Simulation summary

Formula & Symmetry & Theory & Result & measured \\
\hline
CaSn2S5 & Pmmn & r2SCAN+rVV10 & hydrostatic bulk modulus 18.3 GPa & - \\
Cr5Fe & Cmmm & r²SCAN & interband ε2 (3 eV) 27; interband ε2 (5 eV) 11 & - \\
ScZrGa4 & Immm & r²SCAN & states at the Fermi level per eV per atom of its element (Sc 3d) 0.56; states at the Fermi level per eV per atom of its element (Zr 4d) 0.55; states at the Fermi level per eV per atom of its element (Ga 4s) 0.028; states at the Fermi level per eV per atom of its element (Ga 4p) 0.13 & - \\
BaGe & Cmcm & r²SCAN & field gradient Vzz (Ba) 3.11 ×10²¹ V/m²; field gradient's asymmetry (Ba) 0.10; quadrupole coupling size (Ba) 17.7 MHz; highest NQR line (Ba) 8.87 MHz; field gradient Vzz (Ge) -12.1 ×10²¹ V/m²; field gradient's asymmetry (Ge) 0.77 & - \\
La4B3C4 & P2/m & r²SCAN & elastic constant (C46) -8.1 GPa & - \\
Ag2Nb4O7(SeO3)4 & P-1 & r²SCAN & elastic constant (C45) 7.1 GPa; elastic constant (C46) -2.4 GPa; elastic constant (C56) -1.8 GPa & - \\
CrV3(PO4)6 & R3 & r2SCAN+U & bulk over shear modulus 1.36; longitudinal sound speed 6.45 km/s; transverse sound speed 3.93 km/s; mean sound speed 4.34 km/s; Debye temperature 556 K; minimum lattice thermal conductivity 1.5 W/(m K) & - \\
CmSiS3 & P21/c & r²SCAN & nearest neighbours (Si–S) 2.11 Å; nearest neighbours (Cm–S) 2.81 Å & - \\
Tl3Cu2O4 & C2/c & r2SCAN+U & computed band gap 0.42 eV & - \\
LaPd2In2 & P21/m & r²SCAN & interband ε2 (3 eV) 8.4; interband ε2 (5 eV) 6.8 & - \\
Sc4Mg5Ni2 & P2/m & r²SCAN & electrons per atom (filled shells, Sc 3d) 2.1; band centre from the Fermi level (filled shells, Sc 3d) -1.53 eV; electrons per atom (filled shells, Ni 3d) 8.9; band centre from the Fermi level (filled shells, Ni 3d) -2.28 eV & - \\
CsNa2TlF6 & R3 & r²SCAN & electrons per atom (filled shells, Cs 5p) 5.9; band centre from the valence band top (filled shells, Cs 5p) -4.27 eV; electrons per atom (filled shells, Tl 6s) 0.7; band centre from the valence band top (filled shells, Tl 6s) -4.10 eV; electrons per atom (filled shells, Tl 6p) 0.5; band centre from the valence band top (filled shells, Tl 6p) -1.96 eV & - \\
KCu2Mg2V3O12 & C2/c & r2SCAN+U & volume 12.3 Å³ per atom & volume 12.31 Å³/atom (diffraction) \\
Ba2MgAg4Ga3 & P-4m2 & r²SCAN & unscreened plasma energy of free electrons 4.01 eV; least unscreened plasma energy over polarisations 3.35 eV; lowest plasmon 9.46 eV; plasmonic quality −ε1/ε2 at 633 nm 0.78; sunlight absorbed by an opaque piece 33 %; daylight through a 10 nm film 34 % & - \\
YAlGeO5 & Pbam & r2SCAN shifted to the HSE06 gap & onset of direct absorption at 1 per μm 5.99 eV; computed onset above band gap 0.04 eV; onset of direct absorption at 10 per μm 6.74 eV; direct absorption at 589 nm 0.00 per μm; efficiency of an ideal solar cell 0.5 μm thick by direct absorption 0.0 % & - \\
C4H12GaNO & P21/c & r2SCAN+rVV10 & mean electron effective mass 0.77 electron masses & - \\